Q: What does GGA-PBEsol give for Hf2Ni2Sn in #136?
A: The V/N is 16.3 Å^3/atom.

Task: estimate the HSE result for CdSn3O7 in #2.
Answer: V/N 12.5 Å^3/atom

Q: What does GGA-PBEsol give for ReRh in Pmma?
A: The formation enthalpy is -0.21 eV/atom.

Task: estimate the r²SCAN result for CaZr35 in #187.
Answer: density ρ 6.29 g/cc, formation energy ΔEcp relative to the most competing phases 42 meV/atom, cohesive energy of the solid 5.55 eV/atom and DOS(EF) 0.72 per eV per atom

Task: estimate the HSE06 with spin-orbit coupling result for ordered In0.5Ga0.5As in #115.
Answer: calculated band-gap energy 0.62 eV
When In0.5Ga0.5As (alloy) is measured, the band gap is 0.8 eV (polycrystal, 100 K, direct, n = 5e16 to 2.5e18 cm-3, photoconductivity).

Q: What does r²SCAN give for LaSiO3F in #190?
A: The density ρ is 4.92 g/cc, the formation energy ΔEcp relative to the most competing phases is 26 meV/atom and the cohesive energy of the solid is 6.62 eV/atom.

Task: estimate the r²SCAN result for CdZn2O3 in #36 (remark: no self-trapped carrier was found).
Answer: energy gain on self-trapping of an excess electron 0.00 eV

Q: What does HSE give for SnO2 in #150?
A: The calculated smallest direct gap is 2.89 eV.
Experiment gives SnO2 (P42/mnm) a band gap of 3.5 eV (approximate).

Q: What does r²SCAN give for the (211) surface of Ho2Pt in I4/mcm?
A: The WF is 3.26 eV.

Task: estimate the r²SCAN result for Zr3Pd6In in #123.
Answer: V/N 17.6 Å^3/atom

Q: What does r²SCAN give for HfTiN2 in P4/mmm?
A: The calculated band-gap energy is 0.00 eV.

Q: What does r²SCAN give for ScNi4Cu in F-43m?
A: The formation enthalpy is -0.27 eV/atom.

Q: What does r²SCAN give for Ta2NbOs2 in #139?
A: The density ρ is 16.85 g/cc, the formation energy ΔEcp relative to the most competing phases is 110 meV/atom, the cohesive energy of the solid is 7.99 eV/atom and the DOS(EF) is 0.78 per eV per atom.

Q: What does HSE give for Cu2ZnSnSe4 in #121?
A: The calculated smallest direct gap is 0.69 eV, the calculated band-gap energy (incl. SOC) is 0.62 eV, the density ρ is 5.55 g/cc and the formation energy ΔEcp relative to the most competing phases is -9 meV/atom.
In experiments on it, the density is 5.67 g/cm³ (stannite, 298 K). In experiments on Cu2ZnSnSe4 (I-4), the band gap is 0.96 eV (300 K, direct, optical absorption) and the band gap is 1.0 eV (direct).

Q: What does r²SCAN give for Ba2Ru3O10 in #12?
A: The net magnetization is 0.01 μB per atom.

Q: What does r²SCAN give for La2Th2UO10 in #166?
A: The V/N is 14.5 Å^3/atom.

Q: What does r²SCAN give for NaLiAl2Te4 in #7?
A: The V/N is 32.5 Å^3/atom.

Q: What does HSE give for Ba2FeTaO6 in #225?
A: The calculated band-gap energy is 3.45 eV.

Task: estimate the HSE result for GeAs in #12.
Answer: calculated band-gap energy 1.63 eV
In the lab, it shows a band gap of 0.8 eV (monoclinic layered, single crystal, 77 K, scanning tunnelling spectroscopy).

Task: estimate the r²SCAN result for TaIrSi in #62 (elements: metals).
Answer: minimum site-exchange energy of two unlike atoms 2.88 eV

Q: What does r²SCAN give for TaCu3Po3Se in R3m?
A: The net magnetization is 0.00 μB per atom.

Q: What does r²SCAN give for Hf3Ni2Ge3 in #63?
A: The G is 86 GPa and the tensile modulus is 221 GPa.

Task: estimate the band alignment in G0W0 (on r2SCAN's bands) result for the (0001) surface of Cs12HfSiTe2F16 in R-3m (remark: about 0.9 eV less on a face of like energy; the crystal distorts in a learned potential).
Answer: IP (G0W0, most stable surface) 4.96 eV and G0W0 electron affinity 0.08 eV

Q: What does HSE06+D3 give for RbMo2O4F5 in Imm2?
A: The V/N is 15.4 Å^3/atom.